{"formula": "monoclinic Li2ZrO3", "xc": "PBEsol", "heat of formation [eV atom⁻¹]": -2.80, "experiment": "formation enthalpy -1762.3 kJ/mol (298 K)"}
{"formula": "monoclinic Ga2S3", "xc": "AM05", "unit-cell parameter a [angstrom]": 11.292, "unit-cell parameter b [angstrom]": 6.466, "unit cell dimension c [angstrom]": 7.042, "β angle [degrees]": 121.18, "experiment": "a = 11.117, b = 6.404, c = 7.03 Å (powder, X-ray diffraction, on the paper's own axes)"}
{"formula": "rock-salt CaS", "sg": "Fm-3m", "xc": "r2SCANh", "remark": "without LO-TO splitting", "highest phonon wavenumber at q = 0 (without LO–TO splitting) [1/cm]": 230, "experiment": "highest zone-centre phonon 232 cm⁻¹ (infrared spectroscopy)"}
{"formula": "wolframite-type MgWO4", "xc": "optB88-vdW", "mean atomic volume [Å³/atom]": 11.1, "experiment": "volume 10.98 Å³/atom (diffraction)"}
{"formula": "NASICON-type RbTi2(PO4)3", "xc": "AM05", "B0 [GPa]": 119, "experiment": "bulk modulus 104 GPa (R-3c, single crystal, high-pressure single-crystal XRD)"}
{"formula": "Li2GeO3", "sg": "Cmc21", "xc": "r2SCAN+D3", "remark": "the highest polar mode's", "νTO(Γ) [1/cm]": 817}
{"formula": "B2 TiNi", "sg": "Pm-3m", "xc": "HSE06", "heat of formation [eV atom⁻¹]": -0.41, "experiment": "formation enthalpy -62.19 kJ/mol (solution calorimetry in liquid Al)"}
{"formula": "SmCrO3", "sg": "Pnma", "xc": "HSE06", "mean atomic volume [Å³/atom]": 11.2, "experiment": "SmCrO3 (Pm-3m): volume 11.50 Å³/atom (diffraction)"}
{"formula": "BiCuOSe", "sg": "P4/nmm", "xc": "BLYP", "sound velocity, longitudinal [km s⁻¹]": 3.09, "shear sound velocity [km s⁻¹]": 1.24, "T_Debye [K]": 131, "experiment": "longitudinal speed of sound 3290 m/s, transverse speed of sound 1900 m/s, or 1.9 km/s (298 K), Debye temperature 243 K (298 K, from elastic constants)"}
{"formula": "Zn2MoO4(TeO3)", "sg": "P21", "case": "on the r2SCAN structure", "xc": "HSE06", "computed bandgap [eV]": 4.81}
{"formula": "zinc-blende ZnS", "sg": "F-43m", "xc": "r2SCAN", "unit-cell parameter a [angstrom]": 5.391, "experiment": "a = 5.4 Å (sphalerite)"}
{"formula": "A15 V3Si", "xc": "r2SCAN+rVV10", "B0 [GPa]": 210, "experiment": "bulk modulus 176 GPa (300 K)"}
{"formula": "TiAl3-type VPt3", "xc": "PBE+D3", "heat of formation [eV atom⁻¹]": -0.46, "experiment": "formation enthalpy -110 kJ/mol, or -0.284 eV/atom (direct synthesis calorimetry at 1473 K)"}
{"formula": "orthorhombic Sb2Se3", "sg": "Pnma", "xc": "HSE06", "heat of formation [eV atom⁻¹]": -0.27, "experiment": "formation enthalpy -127.6 kJ/mol (orthorhombic, 298 K)"}
{"formula": "GdPd3", "sg": "Pm-3m", "xc": "vdW-DF3-opt2", "remark": "in its own antiferromagnetic order", "magnetic moment per atom [μB per atom]": 0.00, "experiment": "saturation moment per atom 1.75 μB (cubic AuCu3 type, 1.8 K, isothermal magnetisation)"}
{"formula": "T′-Nd2CuO4", "sg": "I4/mmm", "xc": "PBE0", "mean atomic volume [Å³/atom]": 13.6, "experiment": "volume 13.57 Å³/atom (293 K, diffraction)"}
{"formula": "Fe2GeO4", "sg": "Fd-3m", "xc": "vdW-DF2", "heat of formation [eV atom⁻¹]": -1.46}
{"formula": "CaTiSiO5", "sg": "C2/c", "xc": "r2SCAN+rVV10, Reuss's bound, as under hydrostatic pressure", "B0 [GPa]": 135, "experiment": "bulk modulus 131.4 GPa (titanite structure, A2/a, isothermal, high-pressure phase, fit to data above 3.6 GPa, K' fixed at 4, high-pressure X-ray diffraction)"}
{"formula": "Ruddlesden-Popper Sr2TiO4", "sg": "I4/mmm", "xc": "rev-vdW-DF2", "unit-cell parameter a [angstrom]": 3.890, "unit cell dimension c [angstrom]": 12.593, "experiment": "a = 3.884, c = 12.6 Å (diffraction)"}
{"formula": "celestine (SrSO4)", "sg": "Pnma", "xc": "vdW-DF2", "heat of formation [eV atom⁻¹]": -2.29, "experiment": "formation enthalpy -1456.9 kJ/mol (celestite)"}
{"formula": "sursassite (Mn2Al3Si3O11(OH)3)", "xc": "optB88-vdW", "computed direct band gap [eV]": 2.32}
{"formula": "Be3Mn4Si3O12S", "sg": "P-43n", "xc": "MS2", "remark": "in its own antiferromagnetic order", "magnetic moment per atom [μB per atom]": 0.00}
{"formula": "V2CAs MAX phase", "xc": "revPBE", "heat of formation [eV atom⁻¹]": -0.50}
{"formula": "Cs2ZnGe3S8", "sg": "P2_1/c", "xc": "MS2", "remark": "it relaxed far from the starting structure", "heat of formation [eV atom⁻¹]": -0.82}
{"formula": "corundum-type Mg4Ta2O9", "sg": "P-3c1", "xc": "vdW-DF3-opt2", "heat of formation [eV atom⁻¹]": -3.04}
{"formula": "La3Ni", "sg": "Pnma", "xc": "LDA", "heat of formation [eV atom⁻¹]": -0.17, "experiment": "formation enthalpy -52.1 kJ/mol, or -0.135 eV/atom"}
{"formula": "rhombohedral Bi2Se3", "sg": "R-3m", "xc": "PBE", "unit-cell parameter a [angstrom]": 4.189, "unit cell dimension c [angstrom]": 31.696, "experiment": "a = 4.14, c = 28.59 Å"}
{"formula": "thiospinel CuRh2S4", "xc": "optB86b-vdW", "mean atomic volume [Å³/atom]": 16.9, "experiment": "volume 16.76 Å³/atom (diffraction)"}
{"formula": "L12 PdAu3", "xc": "PBE", "mean atomic volume [Å³/atom]": 17.3}
{"formula": "lime (CaO)", "xc": "PET-OMATPES (a learned potential that was trained on r2SCAN), at its own relaxed structure and not DFT's", "heat of formation [eV atom⁻¹]": -3.20, "experiment": "formation enthalpy -634.9 kJ/mol (cubic, 298 K)"}
{"formula": "CsPbI2Br", "sg": "Pnma", "case": "on the r2SCAN+rVV10 structure", "xc": "PBE0", "computed direct band gap [eV]": 3.00}
{"formula": "fluorite-type AuGa2", "xc": "LDA", "heat of formation [eV atom⁻¹]": -0.26}